Calculated properties

tetragonal Ag4Sn (space group I4/m) by HSE06 => volume 18.8 A^3/atom
Sn8C4AsPSe2 (space group Imm2) by PBEsol => ρ_calc 7.210 g/cm³, mean NN distance 2.524 Å, unit cell dimension a 3.617 Å, b-axis length 25.53 Å, c 6.295 Å, mean As–neighbor distance (6 nearest neighbors) 2.777 Å
NiAs-type TiSe, Nb on the Ti site, 1 in 18 by r2SCAN => density of states N(E) averaged over approximately E_F ± 0.4 eV 0.670 states/eV per atom
Ta3Nb5P8 (space group Amm2), neutral Ta vacancy (site 1 of 2), 32-atom cell, from the pure elements by r2SCAN => defect formation enthalpy ΔH_f 4.52 eV
PdZrWSe6, As on the Se site (site 4 of 6) in a sheet, 1 in 18 by r²SCAN+SOC (remark: doubtful: it includes the strain energy of another functional's geometry) => ΔE_sub 0.59 eV
monoclinic CaZn3Ge2(1 1 0) surface (space group C2/m), 7.8 Å film by r2SCAN => mean NN distance 2.576 Å, vertical distance between the film's topmost and bottommost nuclei 6.888 Å, shortest interatomic contact 2.390 Å
trigonal Sc6RuP2 (space group P31m), Hf on the Sc site (11-fold site), 1 in 18 by r²SCAN+SOC (remark: doubtful: it includes the strain energy of another functional's geometry) => ΔE_sub 0.30 eV
chalcopyrite AgInS2 (space group I-42d) by SCAN => calculated band-gap energy 0.70 eV [lab value: band gap 1.87 eV (300 K)]